LDA predicts that Al2AsSb in P3m1, no. 156 (-3% biaxial strain in the (0001) plane) has a calculated band gap of 0.40 eV. LDA predicts that HfPtSi in F-43m has a calculated band gap of 1.34 eV. HSE06 predicts that AlSc2N3 in P-3m1, no. 164 has a calculated band gap of 1.43 eV. HSE06@PBE gives cubic BaZrO3 in Pm-3m (+1.6% biaxial strain in the (110) plane) a calculated band gap of 4.78 eV. Experimentally, unstrained BaZrO3 (Pm-3m) has a band gap of 4.97 eV (powder, 295 K, diffuse reflectance). HSE06 predicts that CdSe in P3221 (on the lattice of HgSe) has a calculated band gap of 0.84 eV. Measurements on unstrained CdSe (phase not stated) find a band gap of 1.8 eV (300 K, direct; wurtzite or zinc blende not distinguished). HSE06 gives TiGeSiO6 in P2 (-2% biaxial strain in the (001) plane) a calculated band gap of 6.11 eV. HSE06@PBE predicts that Ga2InN3 in P6_3mc, no. 186 (+3% uniaxial strain along [11-20], other dimensions held) has a calculated band gap of 1.49 eV. PBEsol predicts that LiCNS in P63mc has a calculated band gap of 4.16 eV. HSE03 gives zincblende SiGe a calculated band gap of 0.98 eV. In experiments on Si0.5Ge0.5 (alloy, amorphous), the optical gap is 1.45 eV (film, hydrogenated a-Si,Ge:H, about 50 at.% Ge, glow discharge, Tauc plot). r2SCANh+D4 predicts that hexagonal La2O3 has a calculated band gap of 5.08 eV. Experimentally, it has a band gap of 5.4 eV (single crystal, optical absorption edge). GW (G0W0 from PBEsol) predicts that SnSiO4 in Cmmm, no. 65 (-3% biaxial strain in the (001) plane) has a calculated band gap of 4.77 eV. WC predicts that Ni2Ge in P6_3/mmc, no. 194 (+1% biaxial strain in the (0001) plane) has a calculated band gap of 0.00 eV.